{"compound": "W2Si3C5", "space_group": "Imm2", "method": "MACE-MPA-0 (machine-learned potential)", "Hill-averaged shear modulus G_H [GPa]": 78.67, "E_VRH [GPa]": 208.4, "ν_VRH": 0.324, "longitudinal sound velocity v_l (polycrystalline) [km s⁻¹]": 6.416, "transverse sound velocity v_t of the polycrystalline aggregate [km s⁻¹]": 3.272, "Debye temperature from elastic constants [K]": 482.6}
{"compound": "Zn₂Ni₄RhCoC₂", "space_group": "I4/mmm", "method": "DFT (r2SCAN)", "ΔH_f [eV per atom]": -0.05}
{"compound": "MgCuF6", "space_group": "C2/m", "method": "DFT-PBEsol", "remark": "doubtful", "electronic DOS in a window of about ±0.2 eV centered on the Fermi energy [states/eV per atom]": 0.430}
{"compound": "epsilon-Co₃N", "system": "spins alternating (0001) planes", "method": "WC", "remark": "doubtful: it includes the strain energy of another functional's geometry", "total energy with respect to the ferromagnetically initialised solution [meV per Co atom]": 33.63}
{"compound": "bcc Ar", "method": "HSE06+BSE", "lowest direct exciton binding energy [eV]": 2.479, "optical gap (lowest bright exciton) [eV]": 7.707, "n at 589 nm including e–h interaction": 1.396, "measured": "Ar (Fm-3m): exciton binding 2.06 eV (by optical transmission); Ar (solid, Fm-3m): refractive index 1.29 (at 488 nm, 60 K)"}
{"compound": "Zn2Hf2GeO8", "space_group": "C2/m", "method": "mBJ", "remark": "doubtful", "harmonic mean of the directional hole effective masses [m₀]": 2.323}
{"compound": "Ti₅Sb", "space_group": "Cmmm", "method": "mBEEF", "remark": "doubtful: it includes the strain energy of another functional's geometry", "ΔH_f [eV per atom]": -0.27}
{"compound": "In₂NaI₃", "space_group": "Immm", "method": "SevenNet-0 (machine-learned potential)", "lowest optical phonon frequency at Γ (imaginary shown as negative) [cm⁻¹]": 21.83}